With r2SCAN+D3(BJ)-ATM, we obtain for InBaO$_6$I in P312 a cell volume per atom of 16.0 A^3/atom.
Calculations on Au$_4$Ti in I4/m (under biaxial strain of +2.4% in the (110) plane) with r2SCAN yield a cell volume per atom of 17.3 A^3/atom.
With rigid-ion Morse (force field), we obtain for ordered Si$_{0.75}$Ge$_{0.25}$O$_2$ in P1 (remark: doubtful) a cell volume per atom of 18.3 A^3/atom.
Calculations on Al$_2$CO in P$\bar{4}$m2 with SCAN+rVV10 yield a cell volume per atom of 11.0 A^3/atom.
Calculations on Cu$_2$GeTe$_3$ in Imm2 (uniaxial [001] strain of -1.5%) with HISS yield a cell volume per atom of 26.6 A^3/atom.
Calculations on SiSn in P-6m2 (+2% biaxial strain in the (0001) plane) with r2SCAN yield a cell volume per atom of 28.1 A^3/atom.
Calculations on Li$_3$Au in Pm$\bar{3}$m with MACE-MPA-0 (machine-learned potential) yield a cell volume per atom of 16.1 A^3/atom. When Li3Au (Fm-3m) is measured, the volume is 15.64 Å³/atom (diffraction).
Calculations on ordered Si$_{0.4375}$Ge$_{0.5625}$ in P3m1 (uniaxial [0001] strain of +1.6%) with LDA yield a cell volume per atom of 21.0 A^3/atom.
Calculations on VTi$_2$C$_3$ in Immm with r2SCAN yield a cell volume per atom of 9.7 A^3/atom.
Calculations on Cu$_4$CaAs$_2$ in R$\bar{3}$m with BEEF-vdW yield a cell volume per atom of 16.7 A^3/atom.
Calculations on MgRbP in P4/nmm with PBEsol yield a cell volume per atom of 26.2 A^3/atom.
Calculations on Zn$_3$Mg$_3$S$_2$Te$_2$Se$_2$ in Cm with vdW-DF2 yield a cell volume per atom of 27.6 A^3/atom.
With HISS, we obtain for CuAg2In in I4/mmm a cell volume per atom of 17.2 A^3/atom.
Calculations on Cr$_3$V in Fm$\bar{3}$m with LAK yield a cell volume per atom of 12.2 A^3/atom.
With PET-OMat-S (machine-learned potential), we obtain for Zr2FeZn in P4/mmm a cell volume per atom of 17.4 A^3/atom.
With LDA, we obtain for Li3NbO4 in C2/m a cell volume per atom of 8.9 A^3/atom. When it is measured, the volume is 9.48 Å³/atom (300 K, diffraction).
Calculations on ordered HfTa$_{1.5}$Nb$_{0.5}$C$_2$ in C2 with PBEsol yield a cell volume per atom of 13.5 A^3/atom.
With SCAN+rVV10, we obtain for TiIn$_2$ZnO$_6$ in R3 (uniaxial [0001] strain of -4.5%) a cell volume per atom of 11.1 A^3/atom.
Calculations on Pd$_5$Mg in Cmmm (under biaxial strain of +1.2% in the (001) plane) with r2SCAN+SOC yield a cell volume per atom of 15.2 A^3/atom.
Calculations on WLi$_3$O$_3$F$_3$ in R3 with PBEsol yield a cell volume per atom of 10.3 A^3/atom.
With r2SCAN, we obtain for Pb$_3$SnS$_3$Se in Pmmm a cell volume per atom of 26.9 A^3/atom.
Calculations on ordered In$_{0.5}$Al$_{0.25}$Ga$_{0.25}$Se in P1 (under biaxial strain of +1.6% in the (001) plane) with r2SCAN yield a cell volume per atom of 28.5 A^3/atom.
With PBEsol, we obtain for Al$_4$FeMn$_3$ in P4/mmm a cell volume per atom of 12.2 A^3/atom.
With HSE06, we obtain for SnVAsO6 in P312 (remark: not the ground state) a cell volume per atom of 10.3 A^3/atom.